DFT results

Ti2GeO6 (space group P-31m)
functional: B3LYP
V/N: 9.9 Å^3/atom

Sr4AuZn3 (space group Pmm2)
functional: DFT (r2SCAN)
V/N: 30.9 Å^3/atom

SrLa8Ir4 (space group C2/m)
functional: DFT (r2SCAN)
V/N: 35.8 Å^3/atom

wolframite indium tantalate (space group P2/c)
functional: r2SCANh
V/N: 12.0 Å^3/atom
measured: volume 11.98 Å³/atom (diffraction)

Ta (space group Im-3m)
functional: DFT (r2SCAN)
V/N: 18.1 Å^3/atom
measured: volume 18.01 Å³/atom (diffraction)

HoIn2 (space group Cmmm)
functional: DFT (r2SCAN)
V/N: 24.8 Å^3/atom

Cu2AlBSe4 (space group I-4)
functional: r2SCANh
V/N: 19.2 Å^3/atom

MgFeGe (space group P4/nmm)
functional: revTPSS
V/N: 15.5 Å^3/atom